* Co₃Al₂B₂(010) surface [Cmmm]: DFT (r2SCAN) surface energy per unit area 1.94 J/m²
* Ba₃Mn₂RuO₉ [R3m]: r2SCAN+U cell volume per atom 13.4 Å3/atom
* Ca2ZnGe3 [P63/mmc]: DFT (r2SCAN) net magnetic moment μ 0.00 Bohr magnetons per atom
* ZnWO₄ (zinc tungstate) [P2/c]: hybrid DFT (HSE06) calculated energy band gap 4.40 eV
* ScGaO₃ [P6₃cm]: DFT (r2SCAN) bulk elastic modulus 198 GPa
* RaMn2As2 [I4/mmm]: DFT (r2SCAN) phonon mean free path at 50% cumulative lattice thermal conductivity at room temperature (BTE, r2SCAN) 23.4 nm, τ_4ph⁻¹/τ_tot⁻¹ for heat-carrying modes (r2SCAN-BTE, T = 300 K) 12.0 %
* CaSe (calcium selenide) [F4̄3m]: r2SCAN+rVV10 lattice thermal conductivity along the most conductive direction at room temperature (BTE, r2SCAN) 6.77 W/mK
* PtGeSe [Pca21]: DFT (r2SCAN) cell volume per atom 18.6 Å3/atom [experimental value: volume = 18.24 Å³/atom (diffraction)]
* AgCd2AlS4 [I-42m], bands: hse06, direction: fastest, kelvin: 300, field: 100, length: 50, height: 1.02: ensemble Monte Carlo (on r2SCAN's valleys corrected by HSE06, with an input set by hand) (remark: with an input chosen by hand) electron peak velocity v_peak 1.77 10⁷ cm/s, relative decrease in electron velocity between the peak-velocity field and twice that field 32 %, electron v_d (100 kV/cm) 1.66 10⁷ cm/s, mean electron velocity over the first 50 nm of travel (E = 100 kV/cm) 1.93 10⁷ cm/s
* Rb₃ZrS₃ [C2/m]: r2SCAN+rVV10 crystallographic density D_x 3.17 g/cm³, decomposition energy (negative if stable) 45 meV atom⁻¹, energy of cohesion 4.05 eV atom⁻¹
* BiMnO₃ (bismuth manganite) [C2/c]: hybrid DFT (HSE06) calculated minimum direct energy gap 0.43 eV [experimental value: band gap = 0.9 eV (monoclinic distorted perovskite, powder, soft X-ray emission and absorption)]
* Ti₃Pt₂Zn(001) surface [Pmma]: DFT (r2SCAN) E_vac − E_F 4.25 eV